Calculations on CaF2 (space group Fm-3m) (+0.75% uniaxial strain along [110]) with PBE yield a volume of 14 Å^3/atom. In the lab, unstrained CaF2 (Fm-3m) shows a volume of 13.59 Å³/atom (diffraction). Calculations on Mg2TlAlCl8 (space group Cmmm) with PET-MAD-S 1.6 (machine-learned potential) yield a volume of 27 Å^3/atom. Calculations on zinc-blende Si0.5Ge0.5 ((001)-plane biaxial strain: -1.5%) with PET-OMAD-S (machine-learned potential) yield a volume of 21 Å^3/atom. Calculations on NbTiCSi (space group P4/mmm) (under 3 GPa pressure) with PBE yield a volume of 13 Å^3/atom.